Computed values

With HSE06, we obtain for a nanosheet of lead monoxide (PbO) (in the SnO lattice) a calculated minimum vertical band gap of 3.873 eV. With AM05, we obtain for InAl4BN6 in Cm (at 3 GPa) a calculated minimum vertical band gap of 2.292 eV. Calculations on CuAu-I Al0.5In0.5As (-0.8% uniaxial deformation along [110]) with HSE06 yield a calculated minimum vertical band gap of 1.379 eV. With HSE06@PBE, we obtain for LAO (LaAlO3) in Imma, No. 74 a calculated minimum vertical band gap of 5.524 eV. In the lab, LaAlO3 (perovskite, R-3c) shows a band gap of 5.6 eV. Calculations on orthorhombic germanium monosulfide with LDA yield a calculated minimum vertical band gap of 1.076 eV. When it is measured, the smallest direct gap is 1.7 eV (single crystal, 20 K, photoreflectance). With AM05, we obtain for the barium zirconium tin oxide Ba2ZrSnO6 in Fm-3m, No. 225 a calculated minimum vertical band gap of 3.717 eV. When BaZr0.5Sn0.5O3 (alloy, Pm-3m) is measured, the band gap is 4.2 eV (UV-vis diffuse reflectance at room temperature). Calculations on ordered Ge0.4Si0.6C in P3m1, No. 156 (biaxially strained by -3% in the (0001) plane) with HSE06@PBE yield a calculated minimum vertical band gap of 4.189 eV. With HSE06, we obtain for PbBr2 in Cmce (-1% biaxial strain in the (001) plane) a calculated minimum vertical band gap of 3.292 eV. In the lab, unstrained PbBr2 (Pnma) shows a band gap of 4.1 eV (8 K, two-photon excitation spectroscopy).